monoclinic NbSe2Br2 (space group C2/m), freestanding sheet, 2 ML
functional: r²SCAN+D3(BJ)
theoretical Eg (direct): 1.289 eV

tetragonal Cs2ZnSnTe4 (space group I-42m), (100) facet, film 4.5 angstroms in thickness
functional: HSE
theoretical Eg (direct): 2.328 eV

KSrRhH6 (space group F-43m), (110) surface, 10.8 Å film
functional: HSE
theoretical Eg (direct): 4.369 eV

trigonal RaCa2As2 (space group P-3m1), (10-11) facet, film 11.2 angstroms in thickness
functional: GGA-PBEsol
theoretical Eg (direct): 1.475 eV

monoclinic Hf2ZrS4Se2 (space group C2)
functional: HSE06+D3
theoretical Eg (direct): 2.201 eV
mh* (harmonic average over directions): 0.433 m_0

trigonal CsKNaP (space group P-3m1), (10-10) facet, film 13.5 angstroms in thickness
functional: HSE
remark: doubtful: the result may have an error that comes from the set-up or the analysis
theoretical Eg (direct): 0.352 eV

RbScS2 (space group R-3m), (11-20) surface, 9.5 Å film
functional: HSE
theoretical Eg (direct): 2.751 eV

rhombohedral ordered Rb0.8K0.2H (space group R-3m), (11-20) facet, film 6.2 angstroms in thickness
functional: HSE
theoretical Eg (direct): 3.118 eV

tetragonal K2CdSnS4 (space group I-42m)
functional: GGA-PBEsol
theoretical Eg (direct): 2.176 eV

orthorhombic BaSn2Te3 (space group Pmc21), (110) facet, film 12.3 angstroms in thickness
functional: LDA
theoretical Eg (direct): 0.644 eV

orthorhombic Ag2HgGeS2Te2 (space group Fmm2), (110) facet, film 6.0 angstroms in thickness
functional: HSE12
theoretical Eg (direct): 2.410 eV

Na2ZnPH (space group P21/m), (100) surface, 12.0 Å film
functional: HSE12
theoretical Eg (direct): 1.762 eV

ZrTiO4 (space group I41md), (110) surface, 7.1 Å film
functional: HSEsol
theoretical Eg (direct): 4.274 eV
lab value: bulk ZrTiO4 (alloy, Pbcn): band gap 3.65 eV (diffuse reflectance at room temperature)

orthorhombic Cd2HgS3 (space group Cmc21), (100) facet, film 18.6 angstroms in thickness
functional: HSE
theoretical Eg (direct): 1.938 eV

orthorhombic yttrium(III) selenide (space group Fddd), (001) facet, film 12.1 angstroms in thickness
functional: HSE
theoretical Eg (direct): 2.676 eV

monoclinic Cd2ZnS2Te (space group Cm), (010) facet, film 4.1 angstroms in thickness
functional: GGA-PBEsol
theoretical Eg (direct): 2.249 eV